DFT results

With r²SCAN, we obtain for Rh2Al3 [P-3m1, No. 164] a density of states within about 0.4 eV of the Fermi level of 0.477 states/eV per atom. Calculations on As substituting for Sb (site 4 of 6) in In5AlSb6 [P3m1] (1 in 18) with revM11 yield a calculated widest gap near the Fermi level of 4.123 eV and a calculated gap between filled and empty levels of 4.123 eV. Calculations on the SnNi2Se3 (0001) surface [P-3m1, No. 164] (d_slab = 5.1 Å) with r2SCAN-L yield a density of states within about 0.2 eV of the Fermi level of 0.656 states/eV per atom. Calculations on the (001) surface of FeAl [Imma] (12.3 Å film) with HSE (remark: doubtful: the cells may be in different spin or electronic states, so their differences needn't come from the stated change) yield a net magnetic moment of 1.29 μB/atom. Calculations on a thin (10-10)-oriented layer of MgSc2B6 (approximately 14 Å in thickness, {11-20}-oriented with respect to the parent hexagonal axes) with HSE yield a calculated band gap of 0.00 eV. With r²SCAN, we obtain for the neutral Fe vacancy (site 1 of 2) in MnFe6Ga [P-6m2, No. 187] (24 atoms/cell) a density of states within about 0.4 eV of the Fermi level of 0.726 states/eV per atom, a spin polarisation near the Fermi level of -51.78 %, a net spin moment of the cell of 53.7 μB and a largest spin moment on one atom of 3.505 μB. With GGA-PBEsol, we obtain for rhombohedral La2CoMnO6 a lowest optical phonon at the zone centre (negative if imaginary) of 36.97 cm⁻¹. Calculations on neutral Ni on the Ru site in Ru2Co3NiAl6 [Pmmm, No. 47] (24-atom supercell, referenced to the pure elements) with MS-PBEl (remark: doubtful: it includes the strain energy of another functional's geometry) yield a formation energy of 0.12 eV. With M08-HX, we obtain for Cl at the Se position (site 1 of 2) in ordered HfS1.6Se0.4 [P3m1, No. 156] (1 in every 6 substituted) a calculated gap between filled and empty levels of 0.000 eV. With HISS+SOC, we obtain for the TaRh2Ga (110) surface [P4/mmm, No. 123] (d_slab = 8.1 Å) a calculated band gap of 0.00 eV. With optB86b-vdW, we obtain for the neutral Si vacancy (next to 2 Si and 2 Te) in a sheet of Si2Te (24 atoms/cell) a calculated gap between filled and empty levels of 0.000 eV. Calculations on neutral Se on the Sb site (site 2 of 3) in ScSb3Se6 [P1, No. 1] (30-atom supercell, referenced to the pure elements) with r2SCAN+D3(BJ) (remark: doubtful: it includes the strain energy of another functional's geometry) yield a formation energy of 1.66 eV. With r²SCAN, we obtain for Cu at the Ag position in Y2AgSn [P4/mmm, No. 123] (1 in every 8 substituted) a lattice constant a of 5.012 Å, a lattice constant c of 4.003 Å, a mean distance from the doped site to its 14 nearest neighbours of 3.399 Å and a change in volume per atom of -0.618 %. With PET-MAD-S 1.6 (machine-learned potential), we obtain for Ti5NbRu6 [Immm, No. 71] a lowest optical phonon at the zone centre (negative if imaginary) of 126.2 cm⁻¹. Calculations on the RbK2H2F (100) surface [I4/mmm, No. 139] (d_slab = 7.9 Å) with HSE yield a calculated band gap of 3.17 eV. Calculations on the ordered Cd0.25Zn0.75S0.75Se0.25 (010) surface [Cm, No. 8] (d_slab = 9.8 Å) with Stillinger-Weber (force field) yield a surface energy of 1.04 J/m2. Calculations on a neutral native Li interstitial in LiH2SeI [Pmma, No. 51] (40 atoms/cell) with HSE yield a calculated widest gap near the Fermi level of 2.656 eV, a calculated gap between filled and empty levels of 1.285 eV, a net spin moment of the cell of 1 μB and a largest spin moment on one atom of 0.250 μB. Calculations on Pd at the Au position in AuCu2Zn [I4/mmm, No. 139] (1 in every 8 substituted) with GGA-PBEsol yield a substitution energy of -0.38 eV. With r²SCAN, we obtain for a neutral Ca vacancy (site 2 of 2) in Ca2HfTaN4 [P2/m] (32-atom cell) a mean outward shift of the defect site's first shell of neighbours of 0.065 Å and a largest shift of a host atom of 0.097 Å. With OFR2, we obtain for Te at the Br position (site 1 of 2) in Tl2ReBr6 [C2/m, No. 12] (1 in every 24 substituted) (remark: not the ground state) a net spin moment of the cell of 11 μB and a largest spin moment on one atom of 2.325 μB. With PET-MAD-S 1.6 (machine-learned potential), we obtain for the neutral Si vacancy in TaSiC2 [P-4m2, No. 115] (32-atom supercell, referenced to the pure elements) a formation energy of 4.99 eV. Calculations on the neutral Co vacancy in MgZrCo4 [F-43m, No. 216] (24-atom supercell, referenced to the pure elements) with vdW-DF2 (remark: doubtful: it includes the strain energy of another functional's geometry) yield a formation energy of 1.24 eV. With PBEsol+DMFT, we obtain for the (110) surface of Pt2Ni3 [I4/mmm] (7.6 Å film) a calculated band gap of 0.00 eV. With HSE03, we obtain for Ni3Te2Se4 [C2/m, No. 12] a calculated band gap of 0.00 eV. With GAM, we obtain for V8Al [C2/m, No. 12] a calculated band gap of 0.00 eV. With GGA-PBEsol, we obtain for WVO4 [Pmn2_1, No. 31] (remark: doubtful) a volume of 10.4 Å³/atom. With r²SCAN, we obtain for the neutral Mo vacancy (next to 6 Se) in ordered W0.5Mo0.5S0.25Se1.75 [P3m1, No. 156] (36-atom supercell, referenced to the pure elements) (remark: doubtful: it includes the strain energy of another functional's geometry) a formation energy of 5.58 eV. With HSE, we obtain for Zn at the Pt position in CaF2-type PtAl2 (with 6.25% zinc) a density of states within about 0.4 eV of the Fermi level of 0.311 states/eV per atom. Calculations on a neutral Xe interstitial in CsGdZnTe3 [Cmcm] (36-atom cell) with HSE yield a calculated widest gap near the Fermi level of 1.865 eV, a calculated gap between filled and empty levels of 1.865 eV, a net spin moment of the cell of 42 μB and a largest spin moment on one atom of 7.052 μB. Measurements on undoped CsGdZnTe3 (Cmcm) find a band gap of 2.13 eV (single crystal, single-crystal optical absorption). Calculations on Cd2SnSe3S [P1, No. 1] with r²SCAN yield a mean electron effective mass of 0.16 m_e. Calculations on S substituting for P (site 1 of 2) in In3PAs2 [Pm] (1 in 4) with HSE yield a calculated widest gap near the Fermi level of 0.351 eV and a calculated gap between filled and empty levels of 0.000 eV. When undoped In3PAs2 (alloy, F-43m) is measured, the band gap is 0.7 eV (0 K, transmission edge and photoluminescence). With r²SCAN, we obtain for the InBP2 (11-20) surface [R3m, No. 160] (d_slab = 7.3 Å) an ionization energy of 5.27 eV.